DFT results

Task: estimate the SevenNet-l3i5 (machine-learned potential) result for GaScAl2O6 [No. 146].
Answer: second-order elastic constant C44 94.09 GPa, largest normal-mode wavenumber at the simulation cell's Brillouin-zone center 685.1 1/cm and enthalpy of mixing ΔH_mix from the R3 end members GaAl3O6 and GaSc3O6 26.54 meV atom⁻¹

Task: estimate the rigid-ion Morse (force field) result for antiferrodistortive SrTiO3 (remark: doubtful).
Answer: second-order elastic constant C44 125.9 GPa, Hill-averaged Poisson ratio 0.261, polycrystalline longitudinal elastic wave velocity v_l 7.675 km s⁻¹, aggregate shear-wave velocity V_S 4.367 km s⁻¹ and Debye temperature derived from elastic moduli 630.1 K
In experiments on SrTiO3 (I4/mcm), the Debye temperature is 495 K (single crystal, calorimetric, relaxation calorimetry). In experiments on SrTiO3 (Pm-3m), the Poisson's ratio is 0.232 (bulk). In experiments on SrTiO3 (perovskite structure, Pm-3m), the longitudinal speed of sound is 8.03 km/s (polycrystal). In experiments on SrTiO3 (perovskite, cubic, Pm-3m), the transverse speed of sound is 4.778 km/s (298 K, Hill average of single-crystal constants, ultrasonic pulse).

Task: estimate the GFN1-xTB (tight binding) result for Ga6N5P [P3m1].
Answer: second-order elastic constant C44 33.26 GPa, Hill-averaged Poisson ratio 0.290 and Vickers hardness H_V from an empirical formula 6.287 GPa

Task: estimate the r²SCAN+SOC result for Ga7As4Sb3 [No. 146].
Answer: second-order elastic constant C44 36.79 GPa, Hill-averaged Poisson ratio 0.232, Vickers hardness H_V from an empirical formula 6.216 GPa, polycrystalline longitudinal elastic wave velocity v_l 4.663 km s⁻¹, aggregate shear-wave velocity V_S 2.754 km s⁻¹ and Debye temperature derived from elastic moduli 309.9 K

Q: What does PET-OMat-S (machine-learned potential) give for CrFe4B2Si [No. 140]?
A: The second-order elastic constant C44 is 130.5 GPa, the largest normal-mode wavenumber at the simulation cell's Brillouin-zone center is 602.0 1/cm, the Hill-averaged Poisson ratio is 0.255, the polycrystalline longitudinal elastic wave velocity v_l is 7.165 km s⁻¹, the aggregate shear-wave velocity V_S is 4.109 km s⁻¹ and the Debye temperature derived from elastic moduli is 635.6 K.

Q: What does DFT-PBE give for Pb2HfZrO6 [No. 160]?
A: The second-order elastic constant C44 is 44.99 GPa, the Hill-averaged Poisson ratio is 0.302, the polycrystalline longitudinal elastic wave velocity v_l is 4.778 km s⁻¹, the aggregate shear-wave velocity V_S is 2.544 km s⁻¹ and the Debye temperature derived from elastic moduli is 344.4 K.

Q: What does PET-OMat-S+D3(BJ) (machine-learned potential) give for Hf2N2ClBr [No. 160]?
A: The second-order elastic constant C44 is 0.85 GPa and the Hill-averaged Poisson ratio is 0.355.

Task: estimate the PET-OMat-S (machine-learned potential) result for CoAl2 [No. 164].
Answer: second-order elastic constant C44 41.86 GPa

Task: estimate the PET-OMat-S (machine-learned potential) result for AuYSe2 [P3m1].
Answer: second-order elastic constant C44 12.32 GPa, Hill-averaged Poisson ratio 0.344, polycrystalline longitudinal elastic wave velocity v_l 2.535 km s⁻¹, aggregate shear-wave velocity V_S 1.235 km s⁻¹ and Debye temperature derived from elastic moduli 136.0 K

Q: What does PET-OMat-S (machine-learned potential) give for ferroelectric LiNbO3 [R3c]?
A: The second-order elastic constant C44 is 46.15 GPa, the Hill-averaged Poisson ratio is 0.279, the polycrystalline longitudinal elastic wave velocity v_l is 6.347 km s⁻¹, the aggregate shear-wave velocity V_S is 3.516 km s⁻¹ and the Debye temperature derived from elastic moduli is 523.5 K.
When LiNbO3 (R3c) is measured, the C44 is 60 GPa (single crystal), the Poisson's ratio is 0.25, the longitudinal speed of sound is 6570 m/s, the transverse speed of sound is 3.777 km/s (trigonal, single crystal, 293 K, Hill average of single-crystal constants, adiabatic, resonance) and the Debye temperature is 583 K (4 to 10 K, calorimetric, niobium-rich crystal, heat capacity).

Q: What does DFT-PBE give for BaSr2TiSn2O9 [No. 164]?
A: The second-order elastic constant C44 is 88.80 GPa, the largest normal-mode wavenumber at the simulation cell's Brillouin-zone center is 753.6 1/cm, the Hill-averaged Poisson ratio is 0.248, the polycrystalline longitudinal elastic wave velocity v_l is 6.654 km s⁻¹, the aggregate shear-wave velocity V_S is 3.854 km s⁻¹ and the Debye temperature derived from elastic moduli is 533.8 K.

Task: estimate the PET-OMat-S+D3(BJ) (machine-learned potential) result for Mo4S2Se5Te [P3m1].
Answer: second-order elastic constant C44 17.46 GPa and Hill-averaged Poisson ratio 0.249

Q: What does DFT-PBEsol give for Y2CoAgBi2 [No. 160]?
A: The second-order elastic constant C44 is 46.77 GPa.

Q: What does MACE-MPA-0 (machine-learned potential) give for HgGaAlO4 [No. 160]?
A: The second-order elastic constant C44 is 27.90 GPa.

Q: What does DFT-PBEsol give for alpha-cristobalite GeO2?
A: The second-order elastic constant C44 is 43.15 GPa.

Q: What does MACE-MPA-0 (machine-learned potential) give for TaSiC2 [No. 160]?
A: The second-order elastic constant C44 is 42.21 GPa.

Q: What does PET-OMAD-S (machine-learned potential) give for Ga2AlPSb2 [No. 156]?
A: The second-order elastic constant C44 is 25.87 GPa.

Task: estimate the Stillinger-Weber (force field) result for CdHgSSe [No. 156].
Answer: second-order elastic constant C44 25.11 GPa, Hill-averaged Poisson ratio 0.297, polycrystalline longitudinal elastic wave velocity v_l 3.801 km s⁻¹, aggregate shear-wave velocity V_S 2.042 km s⁻¹ and Debye temperature derived from elastic moduli 228.1 K

Q: What does GFN1-xTB (tight binding) give for In6N5P [No. 156]?
A: The second-order elastic constant C44 is 18.59 GPa.

Task: estimate the PET-OMat-S (machine-learned potential) result for SrAg2AlSb [No. 107].
Answer: second-order elastic constant C44 25.64 GPa

Task: estimate the EAM (force field) result for Co3PtPd8Ni4 [No. 160].
Answer: second-order elastic constant C44 51.14 GPa and largest normal-mode wavenumber at the simulation cell's Brillouin-zone center 270.8 1/cm

Q: What does MACE-MPA-0 (machine-learned potential) give for NaLiTaNbO6 [R3]?
A: The second-order elastic constant C44 is 20.21 GPa, the largest normal-mode wavenumber at the simulation cell's Brillouin-zone center is 769.6 1/cm, the enthalpy of mixing ΔH_mix from the R3 end members NaLiNb2O6 and NaLiTa2O6 is -2.264 meV atom⁻¹, the Hill-averaged Poisson ratio is 0.291, the polycrystalline longitudinal elastic wave velocity v_l is 4.812 km s⁻¹ and the aggregate shear-wave velocity V_S is 2.612 km s⁻¹.

Q: What does DFT-PBEsol give for In3AlO6 [No. 146]?
A: The second-order elastic constant C44 is 71.54 GPa, the Hill-averaged Poisson ratio is 0.311, the polycrystalline longitudinal elastic wave velocity v_l is 6.459 km s⁻¹, the aggregate shear-wave velocity V_S is 3.380 km s⁻¹ and the Debye temperature derived from elastic moduli is 498.1 K.

Task: estimate the DFT-PBEsol result for rhombohedral LaAlO3 [No. 167].
Answer: second-order elastic constant C44 100.8 GPa, Hill-averaged Poisson ratio 0.350, polycrystalline longitudinal elastic wave velocity v_l 6.560 km s⁻¹, aggregate shear-wave velocity V_S 3.151 km s⁻¹ and Debye temperature derived from elastic moduli 477.3 K
Experiment gives it a C44 of 121 GPa (Brillouin scattering and ultrasound).